{"compound": "MgY2Te4", "space_group": "I4_1/amd, #141", "system": "Ag_Mg, 1 out of 4", "method": "HSE06", "calculated width of the largest electronic gap close to EF [eV]": 1.096, "calculated HOMO-LUMO gap [eV]": 0.000}
{"compound": "β-BiTaO4", "system": "As_Ta (site 2 of 2), 12.5% As substitution", "method": "HSE06", "calculated width of the largest electronic gap close to EF [eV]": 4.286, "calculated HOMO-LUMO gap [eV]": 4.286, "experiment": "undoped BiTaO4 (P-1): band gap 3.06 eV (powder, UV-vis diffuse reflectance)"}
{"compound": "B-V2O5", "system": "Rh_V, 12.5% Rh substitution", "method": "DD-r2SCANH", "remark": "doubtful", "calculated width of the largest electronic gap close to EF [eV]": 1.174, "experiment": "undoped V2O5 (orthorhombic layered (Pmmn)): optical gap 2.38 eV (optical reflectance)"}
{"compound": "Fr2TaOCl5", "space_group": "I4mm, #107", "method": "LDA", "calculated width of the largest electronic gap close to EF [eV]": 2.648, "calculated HOMO-LUMO gap [eV]": 2.648}
{"compound": "BiSb3S3Te3", "system": "Sn_Bi in a sheet, 1 out of 4", "method": "GGA-PBEsol", "calculated width of the largest electronic gap close to EF [eV]": 0.297, "calculated HOMO-LUMO gap [eV]": 0.000}
{"compound": "InGa3As4", "space_group": "Pmm2, #25", "method": "HISS", "calculated width of the largest electronic gap close to EF [eV]": 1.282, "calculated HOMO-LUMO gap [eV]": 1.282, "experiment": "In0.25Ga0.75As (alloy, F-43m): band gap 1.18 eV (film, strained on GaAs, optical measurement)"}
{"compound": "RbNa2AcI6", "space_group": "R3, #146", "system": "Ti_Ac, 1 out of 4", "method": "GGA-PBEsol", "calculated width of the largest electronic gap close to EF [eV]": 1.646, "calculated HOMO-LUMO gap [eV]": 0.096}
{"compound": "In2V2O7", "space_group": "C2/m, #12", "method": "r²SCAN", "calculated width of the largest electronic gap close to EF [eV]": 2.078, "calculated HOMO-LUMO gap [eV]": 0.308}
{"compound": "Ga3Al3PSb5", "space_group": "Pmm2, #25", "method": "HSE06", "calculated width of the largest electronic gap close to EF [eV]": 1.068, "calculated HOMO-LUMO gap [eV]": 1.068}
{"compound": "Sr8AuAs5", "space_group": "I-4, #82", "method": "HSE06", "calculated width of the largest electronic gap close to EF [eV]": 1.531, "calculated HOMO-LUMO gap [eV]": 1.531}
{"compound": "Sn3S4Se2", "space_group": "P3m1, #156", "method": "HSE06+D3(BJ)", "calculated width of the largest electronic gap close to EF [eV]": 1.683, "calculated HOMO-LUMO gap [eV]": 1.683}
{"compound": "CsGeBiBr6", "space_group": "P312, #149", "system": "Te_Br, 1 out of 18", "method": "LDA", "calculated width of the largest electronic gap close to EF [eV]": 1.801, "calculated HOMO-LUMO gap [eV]": 0.427}
{"compound": "SiO2", "space_group": "C2/c", "method": "LDA", "calculated width of the largest electronic gap close to EF [eV]": 5.564, "calculated HOMO-LUMO gap [eV]": 5.564, "experiment": "SiO2 (phase not stated): band gap 9.0 eV (300 K)"}
{"compound": "LiSr2CuO4", "space_group": "P4/mmm, #123", "system": "Na_Li, 1 out of 4", "method": "HSE06", "calculated width of the largest electronic gap close to EF [eV]": 1.805, "calculated HOMO-LUMO gap [eV]": 1.805}
{"compound": "YSAG (Y3Sc2Al3O12)", "method": "DD-PBE0", "calculated width of the largest electronic gap close to EF [eV]": 7.109, "calculated HOMO-LUMO gap [eV]": 7.109, "experiment": "band gap 6.0 eV (garnet, 298 K)"}
{"compound": "beta-Sr2SiO4", "space_group": "P21/c", "method": "r2SCAN+D3(BJ)", "calculated width of the largest electronic gap close to EF [eV]": 5.373, "calculated HOMO-LUMO gap [eV]": 5.373}
{"compound": "Sr3B2O6", "space_group": "R-3c, #167", "method": "HSE06", "calculated width of the largest electronic gap close to EF [eV]": 6.209, "calculated HOMO-LUMO gap [eV]": 6.209}
{"compound": "Mg4PbSe5", "space_group": "Imm2", "system": "Te substituting for Se (next to 4 Mg), 10% Te", "method": "DD-PBE0", "calculated width of the largest electronic gap close to EF [eV]": 2.617, "calculated HOMO-LUMO gap [eV]": 2.617}
{"compound": "HfPtS2Se2", "space_group": "P-3m1, #164", "system": "neutral Pt_S, 24-site supercell", "method": "HSEsol", "calculated width of the largest electronic gap close to EF [eV]": 1.484, "calculated HOMO-LUMO gap [eV]": 1.484}
{"compound": "Ba3UAgS6", "space_group": "R-3c, #167", "method": "HSEsol", "remark": "doubtful: the step to a band edge, which was taken from another method's bands, may not hold here", "calculated width of the largest electronic gap close to EF [eV]": 2.973, "calculated HOMO-LUMO gap [eV]": 2.973}
{"compound": "trirutile MgBi2O6", "system": "Ta_Bi, 1 out of 8", "method": "r2SCAN+rVV10", "calculated width of the largest electronic gap close to EF [eV]": 0.471, "calculated HOMO-LUMO gap [eV]": 0.471, "experiment": "MgBi2O6 (P42/mnm): optical gap 1.8 eV (at an unstated temperature, on a degenerate n-type polycrystal)"}
{"compound": "CdZnI4", "space_group": "P-4m2, #115", "system": "neutral V_I (next to 2 Zn), 24-site supercell", "method": "rVV10", "calculated width of the largest electronic gap close to EF [eV]": 1.007, "calculated HOMO-LUMO gap [eV]": 0.000}
{"compound": "Cd4HgZnS6", "space_group": "P3m1", "system": "neutral S vacancy (site 2 of 6), 36-atom cell", "method": "PBE0", "calculated width of the largest electronic gap close to EF [eV]": 1.986, "calculated HOMO-LUMO gap [eV]": 1.986}
{"compound": "KNa2SbCl6", "space_group": "R3, #146", "method": "HSE06", "calculated width of the largest electronic gap close to EF [eV]": 4.532, "calculated HOMO-LUMO gap [eV]": 4.532}
{"compound": "Hg3ZnS4", "space_group": "P-43m, #215", "method": "HISS", "calculated width of the largest electronic gap close to EF [eV]": 1.431, "calculated HOMO-LUMO gap [eV]": 1.431}
{"compound": "Cd2HgS3", "space_group": "P1", "system": "Cu substituting for Cd (site 2 of 3), 1 in 12", "method": "HSE06", "remark": "doubtful", "calculated width of the largest electronic gap close to EF [eV]": 0.594}
{"compound": "InGa2AlSe4", "space_group": "P3m1", "method": "DD-r2SCANH", "calculated width of the largest electronic gap close to EF [eV]": 1.900, "calculated HOMO-LUMO gap [eV]": 1.900}
{"compound": "Zn3Ga2Si3N8", "space_group": "Cmm2, #35", "system": "neutral Zn_Ga (next to 2 N), 32-site supercell", "method": "r²SCAN", "remark": "doubtful", "calculated width of the largest electronic gap close to EF [eV]": 0.852}
{"compound": "Cd7S5Se2", "space_group": "I-4m2, #119", "system": "neutral V_Cd (site 1 of 4), 28-site supercell", "method": "HSE06", "remark": "doubtful: the moment doesn't fit the electron count, so bands are partly filled on this k-mesh", "calculated width of the largest electronic gap close to EF [eV]": 1.274, "calculated HOMO-LUMO gap [eV]": 0.000, "net magnetic moment of the simulation cell (spin only) [μB]": 1.25, "max. atomic spin moment ms [μB]": 0.335}
{"compound": "chalcopyrite ZnGeP2", "space_group": "I-42d, #122", "system": "Br_P, 1 out of 16", "method": "r2SCANh", "remark": "doubtful", "calculated width of the largest electronic gap close to EF [eV]": 0.827, "experiment": "undoped ZnGeP2 (chalcopyrite, I-42d): band gap 2.2 eV (0 K, direct)"}
{"compound": "CaGe2O5", "space_group": "Pbam", "system": "Se substituting for O (site 4 of 4), 1 in 20", "method": "LDA", "calculated width of the largest electronic gap close to EF [eV]": 1.157, "calculated HOMO-LUMO gap [eV]": 1.157}
{"compound": "Mg2Zn3Se2Te3", "space_group": "Cm, #8", "method": "HISS", "calculated width of the largest electronic gap close to EF [eV]": 1.975, "calculated HOMO-LUMO gap [eV]": 1.975}